Computed values

formula; symmetry; case; method; remark; result; experimental value
hexagonal Sc₅Ge₃; P6₃/mcm, hexagonal; -; revPBE; -; average volume per atom 20.7 A^3/atom; -
orthorhombic BaMgF₄; Cmc2₁, orthorhombic; -; optB86b-vdW; -; enthalpy of formation -3.88 eV/atom; -
monoclinic KEuSiS₄; P2₁, monoclinic; -; LDA; -; enthalpy of formation -1.36 eV/atom; -
diamond cubic Si; Fd-3m, cubic; geometry optimized at the r²SCAN-D4 level; r2SCAN; -; high-frequency relative permittivity 11.7; electronic permittivity = 11.7 (diamond, 300 K)
orthorhombic Cs₂Cd₃Te₄; Ibam, orthorhombic; -; BLYP; -; "a-axis length 7.154 Å; unit cell dimension b 13.758 Å; unit-cell edge length c 16.349 Å"; a = 6.667, b = 13.01, c = 15.39 Å (diffraction, on the paper's own axes)
monoclinic SrAl₂O₄; P2₁, monoclinic; at the r²SCAN equilibrium geometry; G0W0@HSE06; -; theoretical smallest direct gap 7.87 eV; optical gap = 6.5 eV (onset of fundamental absorption in VUV spectra)
Mn2O3; Pbca; -; revPBE+D3; D3 may have made this false; "a-axis length 9.461 Å; unit cell dimension b 9.420 Å; unit-cell edge length c 9.422 Å"; a = 9.412, b = 9.418, c = 9.423 Å (diffraction, on the paper's own axes)
cubic MnV₂O₄; Fd-3m, cubic; -; HSE06+D3; D3 may have made this false; average volume per atom 10.7 A^3/atom; volume = 11.04 Å³/atom (diffraction)